Simulation summary

formula	symmetry	method	result	measured
GdNiBC	P4/nmm	r²SCAN	atomic volume 12.3 Å^3/atom	-
tetragonal ZnHgMg2Po4	I-42m	r²SCAN+rVV10	total magnetic moment per atom 0.00 μB/atom	-
Tl2Te3	C2/c	HSE	calculated minimum direct band gap 1.10 eV	band gap = 0.7 eV (single crystal, conductivity and Hall effect)
Cs2AgMgF6	P4/mmm	r²SCAN	atomic volume 16.1 Å^3/atom	-
orthorhombic VCl2	Pnnm	r²SCAN	ΔEf -1.67 eV per atom	VCl2 (P-3m1): formation enthalpy = -462 kJ/mol
tetragonal VSnO3	P4mm	r²SCAN+rVV10	largest atom-resolved magnetic moment 0.69 μB; magnetisation μ0M 0.00 T; energy gain of the FM state over the most stable alternative spin configuration -15.4 meV per magnetic atom	-
rhombohedral Be2Ni7Ti3	R-3m	r²SCAN	volumetric mass density 6.89 g/cm³; cohesive energy of the solid 4.86 eV per atom; electronic density of states at the Fermi level N(EF) 0.72 per eV per atom	-
rhombohedral Al4Be4C5	R3m	GGA-PBE	total magnetic moment per atom 0.00 μB/atom	-